r2SCAN+rVV10 predicts that TiWO4(20-1) (C2/m, no. 12) has a work function of 4.82 eV.
r2SCAN+rVV10 predicts that ZrGeSb(001) (P4/nmm, no. 129) has a work function of 4.97 eV.
r2SCAN predicts that the (110) surface of TcBe3 (Pm-3m) has a work function of 4.89 eV.
PBEsol gives ReB(11-21) (P-6m2, no. 187) a work function of 4.33 eV.
r2SCAN predicts that Sc3O4(131) (Cmmm, no. 65) has a work function of 3.29 eV.
r2SCAN predicts that TaNb2O6(001) (P4_2/mnm, no. 136) has a work function of 3.17 eV.
r2SCAN predicts that the (100) surface of CuMnS2 (I-42d) has a work function of 5.95 eV.
r2SCAN gives the (110) surface of MnCoAs (F-43m) a work function of 4.45 eV.
r2SCAN gives the (110) surface of Ti2Nb3Cu2 (I4/mmm) a work function of 4.54 eV.
r2SCAN gives the (111) surface of HgTl3 (Pm-3m) a work function of 3.64 eV.
r2SCAN predicts that the (110) surface of Dy2IrAu (Fm-3m) has a work function of 3.36 eV.
r2SCAN+rVV10 gives the (100) surface of Zr6PbTe (Pm-3) a work function of 3.56 eV.
Experiment gives FeSi2 (Cmce) a work function of 4.7 eV (film, ultraviolet photoelectron spectroscopy). r2SCAN predicts that the (111) facet of linzhiite (FeSi2) has a work function of 4.89 eV.
Measurements on TaSi2 (P6222) find a work function of 4.71 eV (298 K). PBEsol gives TaSi2(103) (I4/mmm, no. 139) a work function of 4.41 eV.
r2SCAN gives CoMn4N5(310) (I4/m, no. 87) a work function of 3.63 eV.
r2SCAN gives Li2CuBi(110) (F-43m, no. 216) a work function of 3.32 eV.
r2SCAN+D4 gives YB(0001) (R-3m, no. 166) a work function of 3.83 eV.
r2SCAN predicts that HfS(10-13) (P6_3/mmc, no. 194) has a work function of 4.14 eV.
r2SCAN gives YWC2(102) (Pnma, no. 62) a work function of 3.27 eV.
r2SCAN+rVV10 gives YRhSi2(131) (Cmcm, no. 63) a work function of 4.24 eV.
r2SCAN gives SmNiH3(001) (Cmcm, no. 63) a work function of 3.25 eV.
r2SCAN gives Mg4Hg2Si(100) (P4/mmm, no. 123) a work function of 3.63 eV.
r2SCAN predicts that Sr2Al(100) (C2/m, no. 12) has a work function of 2.72 eV.
r2SCAN predicts that ThSi2(103) (I4_1/amd, no. 141) has a work function of 3.95 eV.
r2SCAN predicts that Nb2RhB2(212) (P4/mnc, no. 128) has a work function of 4.23 eV.
r2SCAN gives Fe3Pt(015) (Immm, no. 71) a work function of 4.32 eV.
r2SCAN predicts that RhSn(201) (P2_13, no. 198) has a work function of 4.56 eV.
r2SCAN predicts that HfMnNi4Ga2(11-20) (R-3m, no. 166) has a work function of 4.37 eV.
r2SCAN predicts that LiCo3Ni4Si14(112) (C2/m, no. 12) (spin-restricted) has a work function of 4.53 eV.
r2SCAN gives Ni2FeO4(100) (Fd-3m, no. 227) a work function of 5.63 eV.
r2SCAN gives DyPaNi2B8(111) (I4/mmm, no. 139) (spin-restricted) a work function of 4.10 eV.
r2SCAN gives the (130) surface of Ni4O5 (I4/m) a work function of 4.94 eV.